Simulation summary

crystal, space group, system, method, result, measured
Ge2 Ru1 Ta2, "P4/mbm, no. 127", -, PBEsol, "C33 303.3 GPa; C44 105.5 GPa; ν_VRH 0.279; polycrystalline longitudinal elastic wave velocity vl 5.280 km s⁻¹; speed of sound (shear waves, polycrystal) 2.925 km s⁻¹; Debye temperature derived from elastic moduli 387.4 K", -
K1 O2 Ta1, "P6₃/mmc, no. 194", -, PBEsol, "C33 298.9 GPa; C44 76.63 GPa; ν_VRH 0.236; polycrystalline longitudinal elastic wave velocity vl 5.932 km s⁻¹; speed of sound (shear waves, polycrystal) 3.486 km s⁻¹; Debye temperature derived from elastic moduli 496.9 K", -
Fe1 Lu4 Mg3, "P4/mmm, no. 123", -, r2SCAN, "C33 72.54 GPa; C44 50.20 GPa; ν_VRH 0.237; polycrystalline longitudinal elastic wave velocity vl 3.743 km s⁻¹; speed of sound (shear waves, polycrystal) 2.196 km s⁻¹; Debye temperature derived from elastic moduli 253.2 K", -
Al3 Co1 Si2 Y3, "P6̄2m, no. 189", -, HSE06, "C33 194.9 GPa; C44 109.4 GPa; ν_VRH 0.185; polycrystalline longitudinal elastic wave velocity vl 6.768 km s⁻¹; speed of sound (shear waves, polycrystal) 4.208 km s⁻¹; Debye temperature derived from elastic moduli 520.6 K", -
Cd2 Se1 Te1, "R3m, no. 160", -, r2SCAN, "C33 73.56 GPa; C44 12.55 GPa; ν_VRH 0.354; polycrystalline longitudinal elastic wave velocity vl 3.400 km s⁻¹; speed of sound (shear waves, polycrystal) 1.618 km s⁻¹; Debye temperature derived from elastic moduli 170.7 K", -
BaAuZn2Pb, I4mm, -, r2SCAN, "C33 75.19 GPa; C44 22.56 GPa; ν_VRH 0.320; polycrystalline longitudinal elastic wave velocity vl 3.054 km s⁻¹; speed of sound (shear waves, polycrystal) 1.572 km s⁻¹; Debye temperature derived from elastic moduli 179.2 K", -
Ag1 Pd8, "I4/mmm, no. 139", -, PBEsol, "C33 234.6 GPa; C44 83.82 GPa; ν_VRH 0.366; polycrystalline longitudinal elastic wave velocity vl 4.730 km s⁻¹; speed of sound (shear waves, polycrystal) 2.175 km s⁻¹; Debye temperature derived from elastic moduli 297.5 K", -
NbCrN, P4/nmm, -, HSE06, "C33 524.8 GPa; C44 144.4 GPa; ν_VRH 0.245; polycrystalline longitudinal elastic wave velocity vl 8.461 km s⁻¹; speed of sound (shear waves, polycrystal) 4.917 km s⁻¹; Debye temperature derived from elastic moduli 733.0 K", -
Ge1 Pd1, "Cmcm, no. 63", -, PBEsol, "C33 223.8 GPa; C44 70.59 GPa; ν_VRH 0.404; polycrystalline longitudinal elastic wave velocity vl 4.518 km s⁻¹; speed of sound (shear waves, polycrystal) 1.817 km s⁻¹; Debye temperature derived from elastic moduli 240.3 K", "Ge1 Pd1 (orthorhombic MnP-type, Pnma): Debye temperature = 299 K (ceramic, calorimetric, low-temperature specific heat fit below 6 K)"
Mn1 P2 W1, "P6₃/mmc, no. 194", -, LDA, C33 428.0 GPa; C44 215.8 GPa; maximum site-projected spin moment 1.293 Bohr magnetons; MAE per atom (> 0 for easy axis) -0.143 meV/atom; K_MCA (> 0 for an easy axis) -1.780 MJ/m³; μ_orb of the most magnetic element 0.014 Bohr magnetons, -
Mo1 Nb1 Ni2 Ti4, "P4/mmm, no. 123", -, HSE06, "C33 261.9 GPa; C44 51.45 GPa; ν_VRH 0.354; polycrystalline longitudinal elastic wave velocity vl 5.789 km s⁻¹; speed of sound (shear waves, polycrystal) 2.754 km s⁻¹; Debye temperature derived from elastic moduli 374.9 K", -
C40 TaSi₂, "P6₄22, no. 181", -, PBEsol, "C33 486.7 GPa; C44 140.4 GPa; ν_VRH 0.195; polycrystalline longitudinal elastic wave velocity vl 6.604 km s⁻¹; speed of sound (shear waves, polycrystal) 4.064 km s⁻¹; Debye temperature derived from elastic moduli 549.2 K", "C33 = 476.7 GPa (at room temperature, by resonant ultrasound spectroscopy), C44 = 143.7 GPa (resonant ultrasound spectroscopy), Poisson's ratio = 0.19 (295 K, resonant ultrasound), Debye temperature = 552 K (from elastic constants by resonant ultrasound spectroscopy)"
Ga6 Ni1 Sr1, "P4/mmm, no. 123", -, HSE06, "C33 144.9 GPa; C44 29.44 GPa; ν_VRH 0.275; polycrystalline longitudinal elastic wave velocity vl 4.355 km s⁻¹; speed of sound (shear waves, polycrystal) 2.427 km s⁻¹; Debye temperature derived from elastic moduli 304.2 K", -
Mo2 Ta1, "P6₃/mmc, no. 194", -, PBEsol, "C33 310.2 GPa; C44 45.79 GPa; ν_VRH 0.392; polycrystalline longitudinal elastic wave velocity vl 5.115 km s⁻¹; speed of sound (shear waves, polycrystal) 2.158 km s⁻¹; Debye temperature derived from elastic moduli 284.4 K", -
Fe1 Ga4 Sc2 Sn2, "I4/mmm, no. 139", -, PBEsol, C33 171.8 GPa; C44 9.79 GPa; ν_VRH 0.354, -
Ni3 Pb4 Pt2, "P3m1, no. 156", -, PBEsol, "C33 218.4 GPa; C44 41.87 GPa; ν_VRH 0.345; polycrystalline longitudinal elastic wave velocity vl 3.535 km s⁻¹; speed of sound (shear waves, polycrystal) 1.721 km s⁻¹; Debye temperature derived from elastic moduli 217.0 K", -
Ni1 Pd2 Sc4 Zn1, "R3̄m, no. 166", -, HSE06, "C33 163.0 GPa; C44 21.92 GPa; ν_VRH 0.372; polycrystalline longitudinal elastic wave velocity vl 4.874 km s⁻¹; speed of sound (shear waves, polycrystal) 2.198 km s⁻¹; Debye temperature derived from elastic moduli 283.2 K", -
Br1 Rh1 Se1, "P3m1, no. 156", -, r2SCAN+rVV10, C33 30.30 GPa; C44 8.92 GPa; ν_VRH 0.281, -
CuNiAl, P3m1, -, PBEsol, "C33 270.8 GPa; C44 64.19 GPa; ν_VRH 0.315; polycrystalline longitudinal elastic wave velocity vl 5.800 km s⁻¹; speed of sound (shear waves, polycrystal) 3.015 km s⁻¹; Debye temperature derived from elastic moduli 436.1 K", -
In1 N1, "P4₂/mnm, no. 136", -, r2SCAN, "C33 244.4 GPa; C44 45.73 GPa; ν_VRH 0.337; Vickers hardness (empirical model) 7.165 GPa; polycrystalline longitudinal elastic wave velocity vl 5.435 km s⁻¹; speed of sound (shear waves, polycrystal) 2.694 km s⁻¹", "In1 N1 (P63mc): nanoindentation hardness = 8.8 GPa (295 K, nanoindentation on the basal faces)"
CaTiCl6, R-3, -, HSE06, "C33 38.40 GPa; C44 18.50 GPa; ν_VRH 0.204; polycrystalline longitudinal elastic wave velocity vl 3.693 km s⁻¹; speed of sound (shear waves, polycrystal) 2.251 km s⁻¹; Debye temperature derived from elastic moduli 250.0 K", -
Ag3 Cu2 Y6 Zn1, "I4mm, no. 107", -, r2SCAN, "C33 104.7 GPa; C44 34.35 GPa; ν_VRH 0.315; polycrystalline longitudinal elastic wave velocity vl 4.172 km s⁻¹; speed of sound (shear waves, polycrystal) 2.170 km s⁻¹; Debye temperature derived from elastic moduli 255.7 K", -
As1 Si1, "R3m, no. 160", -, r2SCAN+D3(BJ), C33 32.12 GPa; C44 11.00 GPa; ν_VRH 0.213, -
As2 O1 Sr4, "I4mm, no. 107", -, r2SCAN, "C33 97.19 GPa; C44 31.68 GPa; ν_VRH 0.218; polycrystalline longitudinal elastic wave velocity vl 4.720 km s⁻¹; speed of sound (shear waves, polycrystal) 2.836 km s⁻¹; Debye temperature derived from elastic moduli 309.1 K", -
NbAu4, I4/m, -, PBEsol, "C33 217.1 GPa; C44 42.96 GPa; ν_VRH 0.421; polycrystalline longitudinal elastic wave velocity vl 3.672 km s⁻¹; speed of sound (shear waves, polycrystal) 1.359 km s⁻¹; Debye temperature derived from elastic moduli 178.8 K", -
Ag1 Ba2 Ga1 O4, "P4/mmm, no. 123", constrained to the Ba₂ScAgO₄ lattice, PBEsol, "C33 134.7 GPa; C44 19.69 GPa; ν_VRH 0.295; polycrystalline longitudinal elastic wave velocity vl 4.136 km s⁻¹; speed of sound (shear waves, polycrystal) 2.231 km s⁻¹; Debye temperature derived from elastic moduli 285.7 K", -
Pt2Ag3, I4/mmm, -, PBEsol, "C33 210.2 GPa; C44 64.86 GPa; ν_VRH 0.372; polycrystalline longitudinal elastic wave velocity vl 4.010 km s⁻¹; speed of sound (shear waves, polycrystal) 1.809 km s⁻¹; Debye temperature derived from elastic moduli 241.9 K", -
Al3 Re1 Si2 Zr3, "P6̄2m, no. 189", -, r2SCAN, "C33 253.3 GPa; C44 103.6 GPa; ν_VRH 0.239; polycrystalline longitudinal elastic wave velocity vl 6.330 km s⁻¹; speed of sound (shear waves, polycrystal) 3.709 km s⁻¹; Debye temperature derived from elastic moduli 473.7 K", -
O3 Sc2, "P6₃/mmc, no. 194", constrained to the Ga₂O₃ lattice, PBEsol, "C33 428.4 GPa; C44 65.96 GPa; ν_VRH 0.406; polycrystalline longitudinal elastic wave velocity vl 9.625 km s⁻¹; speed of sound (shear waves, polycrystal) 3.836 km s⁻¹; Debye temperature derived from elastic moduli 595.5 K", "O3 Sc2 (Ia-3): transverse speed of sound = 4.8 km/s (at room temperature, by ultrasonic pulse-echo, on a polycrystal); unstrained O3 Sc2 (Ia-3): Poisson's ratio = 0.288 (polycrystal, 99.8% dense, ultrasonic pulse-echo), longitudinal speed of sound = 8.803 km/s (polycrystal, 99.8% dense, ultrasonic pulse-echo)"
PdCoIn4, P4/mmm, -, PBEsol, "C33 140.8 GPa; C44 31.94 GPa; ν_VRH 0.345; polycrystalline longitudinal elastic wave velocity vl 4.055 km s⁻¹; speed of sound (shear waves, polycrystal) 1.972 km s⁻¹; Debye temperature derived from elastic moduli 242.4 K", -
C2 Lu1 Ni1, "P4/nmm, no. 129", -, HSE06, "C33 399.4 GPa; C44 74.49 GPa; ν_VRH 0.277; polycrystalline longitudinal elastic wave velocity vl 5.691 km s⁻¹; speed of sound (shear waves, polycrystal) 3.159 km s⁻¹; Debye temperature derived from elastic moduli 472.1 K", "C2 Lu1 Ni1 (monoclinic CDW superstructure, Cm): Debye temperature = 500 K (single crystal, calorimetric, low temperature specific heat)"
Ge2 V1, "P6₂22, no. 180", -, HSE06, "C33 398.4 GPa; C44 120.7 GPa; ν_VRH 0.193; polycrystalline longitudinal elastic wave velocity vl 6.503 km s⁻¹; speed of sound (shear waves, polycrystal) 4.013 km s⁻¹; Debye temperature derived from elastic moduli 544.5 K", -